Calculated properties

rhombohedral CdZnSe2 (cadmium zinc selenide) (R3m); PBE0@PBE; calculated E_g: 2.28 eV; vs experimental value: CdZnSe2 (alloy, F-43m): band gap = 2.1 eV (experimental value quoted from Adachi's 2009 compilation)
cubic SnSrTiZrO6 (F-43m); HSE; calculated E_g: 3.50 eV
rhombohedral InGaPAs (R3m), -0.5% biaxial strain parallel to (0001); HSE06@PBE; calculated E_g: 0.79 eV
monoclinic Cu2Al2Se3Te (C2); HSE; calculated E_g: 1.96 eV
orthorhombic Ti3MoCN3 (Amm2); GGA-PBEsol; calculated E_g: 0.00 eV
GeSi2O6 (C2); HSE06@PBE; calculated E_g: 6.48 eV
trigonal PbMgSe2 (lead magnesium selenide) (P3m1), at a pressure of 2 GPa; LAK; calculated E_g: 1.35 eV
monoclinic Ga3AlP2As2 (Pm), +0.8% biaxial strain parallel to (001); HSE06@PBE; calculated E_g: 1.82 eV
trigonal InTiAs2 (indium titanium arsenide) (P3m1); HSE03; calculated E_g: 0.00 eV
GeBi2Te4, sheet; HSE06@PBE; calculated E_g: 0.82 eV
hexagonal AlP (aluminum phosphide) (P63mc), at a pressure of 10 GPa; r2SCAN+D4; calculated E_g: 2.20 eV; vs experimental value: AlP (phase not stated) at ambient pressure: band gap = 2.5 eV (indirect, at low temperature)
Cu4BiAs3S4 (Pm), -1.6% biaxial strain in the (001) plane; GGA-PBEsol; calculated E_g: 0.00 eV
Se (P3121), +2% biaxial strain in the (0001) plane, other dimensions held; HSE; calculated E_g: 1.23 eV; vs experimental value: unstrained Se (P3121): band gap = 1.8 eV (298 K)
MgZnO2 (P3m1), P3m1 order with 33% unlike pairs; HSE06@PBE; calculated E_g: 3.28 eV; vs experimental value: MgZnO2 (alloy, P63mc): band gap = 4.5 eV (film)
monoclinic Pt5Pd3Si8 (platinum palladium silicide) (Pm), at a pressure of 1.5 GPa; LAK; calculated E_g: 0.00 eV
monoclinic GeSiN2O (Cc); GGA-PBEsol; calculated E_g: 3.81 eV
RuSi (P213), on the lattice of CoSi; rSCAN; calculated E_g: 0.26 eV
Co3Fe2Ni5 (P4/mmm); WC; calculated E_g: 0.00 eV
monoclinic FeNiSi2 (iron nickel silicide) (P21), -4.5% biaxial strain parallel to (001); GGA-PBEsol; calculated E_g: 0.00 eV
trigonal Ca3P2 (calcium phosphide) (P-3m1), [11-20] axis strained uniaxially by +1%; GW (G0W0 from PBE); calculated E_g: 1.74 eV
rhombohedral Li4NCl (R-3m), -1% biaxial strain parallel to (0001); HSE06@PBE; calculated E_g: 2.83 eV
NiTiO3 (R3c), -1% biaxial strain in the (0001) plane; r²SCAN; calculated E_g: 2.18 eV
In2Ga2SeTe3 (Fmm2); PW91; calculated E_g: 0.00 eV
trigonal ZrWC (zirconium tungsten carbide) (P3m1), -0.75% biaxial strain parallel to (11-20); RPBE; calculated E_g: 0.00 eV
stannite-type Cu2ZnSnSe4, +1.2% biaxial strain parallel to (001); r²SCAN; calculated E_g: 0.00 eV; vs experimental value: unstrained Cu2ZnSnSe4 (kesterite, I-4): band gap = 1.05 eV (300 K, direct)
trigonal ScIn2AlN4 (scandium indium aluminum nitride) (P3m1); DFT-LDA; calculated E_g: 1.05 eV
trigonal Cu2MgSiO4 (P-3m1), at a pressure of 3 GPa; r2SCAN+D4; calculated E_g: 0.00 eV
monoclinic Ga2AlAs2Sb (Cm); HSE06@PBE; calculated E_g: 0.70 eV
MnFe2 (C2/m), -1.2% uniaxial strain along [001]; DFT-LDA; calculated E_g: 0.00 eV
HgTe (P3221); GW (G0W0 from PBE) (remark: doubtful: the result may have an error that comes from the set-up or the analysis); calculated E_g: 1.05 eV; vs experimental value: HgTe (zincblende, F-43m): band gap = 0.0 eV (298 K, zero-gap, direct)
rhombohedral AlPN2 (R3m); PBE0@PBE; calculated E_g: 1.48 eV
Hf4Al2CN (P-3m1), -1.6% biaxial strain in the (0001) plane; PW91; calculated E_g: 0.00 eV